Simulation summary

Formula & Symmetry & System & Functional & Remark & Result & observed \\
\hline
CaCdTi4O8 & No. 38 & - & PBEsol & - & volume 10.5 Å³ per atom & - \\
Zr2Pt2Te3Se5 & No. 6 & - & rev-vdW-DF2 & - & density of states within about 0.4 eV of the Fermi level 0.258 states/eV per atom & - \\
CsInCdCl6 & No. 149 & - & PBEsol & - & shear modulus (Hill average) 6.15 GPa; Young's modulus (Hill average) 16.44 GPa; elastic constant C11 31.30 GPa; elastic constant C12 16.35 GPa; elastic constant C13 11.51 GPa & - \\
Ta2Se5 & No. 59 & -3% (001) biaxial strain, out-of-plane dimension fixed & rVV10 & - & energy relative to the unstrained cell 13.34 meV/atom; mean in-plane stress, positive in tension -2.273 GPa & - \\
1T-titanium disulfide & - & +4.5% [1-100]/[11-20] shear strain & r2SCAN+D3(BJ) & - & mean distance to the nearest neighbour 2.396 Å; shortest distance from S to its first shell of neighbours 2.396 Å; longest distance from S to its first shell of neighbours 2.437 Å & - \\
thallium(I) sulfide & No. 164 & - & r2SCAN & - & volume 31.8 Å³ per atom & volume = 28.71 Å³/atom (diffraction) \\
ZrWSe4 & No. 10 & - & rVV10 & - & bulk modulus 41 GPa & - \\
WSeTe & - & freestanding sheet & WC & doubtful & electron affinity 3.23 eV & - \\
Ti4RuFe3 & No. 123 & - & r2SCAN & - & volume 13.2 Å³ per atom & - \\
TiVCr2N4 & No. 25 & at 3 GPa & PBEsol & doubtful & lattice constant a 2.944 Å; lattice constant b 4.093 Å; lattice constant c 5.692 Å; density 6.267 g/cm³; mean distance to the nearest neighbour 2.025 Å; shortest distance from Cr to its first shell of neighbours 2.004 Å & - \\
Cs2HgSe2 & C2/m & -1.2% biaxial strain in the (001) plane & r2SCAN & doubtful & volume 43.6 Å³ per atom & unstrained Cs2HgSe2 (Pbam): volume = 39.83 Å³/atom (100 K, diffraction) \\
TaVPd & No. 99 & at 4.5 GPa & r2SCAN & - & volume 15.1 Å³ per atom & - \\
MnAl & P4/mmm & +1.5% uniaxial strain along [110] & PBEsol & - & volume 12.8 Å³ per atom & - \\
Cd2Hg2ZnSe5 & No. 119 & -1% uniaxial strain parallel to [001] & N12 & - & volume 27.6 Å³ per atom & - \\
Cu2CrCl6 & No. 146 & constrained to the Cu2MoCl6 lattice & r2SCAN+D3(BJ) & - & mean distance to the nearest neighbour 2.222 Å; mean distance from the Cr site to its 6 nearest neighbours 2.359 Å & - \\
Ba3CaGe2O9 & P-3m1 & - & MACE-MPA-0 (machine-learned potential) & - & energy of formation -2.30 eV per atom & - \\
SnSSe & P63mc & - & HSE06@PBE & - & theoretical smallest direct gap 1.732 eV & - \\
Ca2CdPSb & No. 36 & - & r2SCAN & - & lattice constant a 4.370 Å; lattice constant b 16.31 Å; lattice constant c 7.602 Å; density 4.234 g/cm³; mean distance to the nearest neighbour 2.793 Å; shortest distance from Ca to its first shell of neighbours 2.857 Å & - \\
AgSbSe & No. 62 & +1.6% uniaxial strain parallel to [001] & SG4 & - & volume 28.4 Å³ per atom & - \\
Zr2Ru3Ni & No. 166 & - & HSE06 & - & volume 15.5 Å³ per atom & - \\
CaNiSi2 & P63/mmc & - & rev-vdW-DF2 & - & density of states within about 0.2 eV of the Fermi level 0.312 states/eV per atom & - \\
C11H15CuCl2N2O2 & No. 1 & - & rVV10 & doubtful: the cell isn't fully relaxed & volume 9.7 Å³ per atom & - \\
LiRhNiGa & No. 216 & - & PET-OMat-S (machine-learned potential) & - & longitudinal speed of sound in a polycrystal 5.318 km/s; transverse speed of sound in a polycrystal 2.871 km/s; elastic Debye temperature 412.8 K & - \\
PSiF7 & No. 2 & - & r2SCAN+rVV10+SOC & doubtful & mean electron mass 2.53 electron masses & - \\
Ag3Cd2PO6 & No. 12 & - & r2SCAN & - & bulk modulus 129 GPa & - \\
SrAuBi & No. 129 & - & RPA@r2SCAN & - & energy of formation -0.67 eV per atom & - \\
Ni5AgCu4Sn2 & No. 8 & - & r2SCAN & - & density of states within about 0.4 eV of the Fermi level 0.513 states/eV per atom & - \\
cobalt digermanide & No. 136 & biaxially strained by +1% in the (001) plane & r2SCAN & - & volume 16.7 Å³ per atom & - \\
Sc2AuAl4Ge2 & No. 139 & - & PET-OMat-S (machine-learned potential) & - & shear modulus (Hill average) 18.86 GPa; Young's modulus (Hill average) 52.53 GPa; elastic constant C11 113.4 GPa; elastic constant C12 45.37 GPa; elastic constant C13 80.84 GPa; elastic constant C33 109.2 GPa & - \\
AgPt2CoAl4 & No. 65 & - & SG4 & - & volume 13.9 Å³ per atom & - \\
FeSi-type chromium monogermanide & - & uniaxial ε_[111] = +1.5%, ε_⊥ = 0 & HSE06 & - & net moment 1.51 μB per atom & - \\
C2H4FNO & P-1 & - & HSE06+D3(BJ) & doubtful: it includes the strain energy of another functional's geometry & energy of formation -0.68 eV per atom & - \\